formula	space group	functional	atomic volume [Å^3/atom]	measured
Na<sub>4</sub>V<sub>2</sub>(PO<sub>4</sub>)<sub>3</sub>	Cc, #9	r2SCAN+U	12	-
MgB	Fmmm, #69	r2SCAN meta-GGA	13	-
Sr<sub>4</sub>BiS<sub>2</sub>	Cmcm, #63	r2SCAN+rVV10	33	-
C<sub>9</sub>H<sub>9</sub>Cl<sub>2</sub>NO	P-1, #2	r2SCAN+rVV10	11	volume = 12.08 Å³/atom (293 K, diffraction)
Zn2Ti2SnO7	Cmc21	r2SCAN meta-GGA	14	-
Ca<sub>6</sub>MgZn<sub>5</sub>	Cmmm, #65	r2SCAN meta-GGA	25	-
MgSbS<sub>2</sub>I	C2/m, #12	r2SCAN+rVV10	25	-
Bi<sub>2</sub>CuAlS<sub>5</sub>	Cmc2<sub>1</sub>, #36	r2SCAN meta-GGA	22	-
Sc4SnGeC	Cmcm	r2SCAN meta-GGA	20	-
SrYAgTe<sub>2</sub>S	Cmcm, #63	r2SCAN+rVV10	28	-
Yb3Co	Pnma	r2SCAN meta-GGA	26	-
Ce<sub>2</sub>CdN<sub>2</sub>Se<sub>2</sub>	P4<sub>2</sub>/nmc, #137	r2SCAN meta-GGA	21	-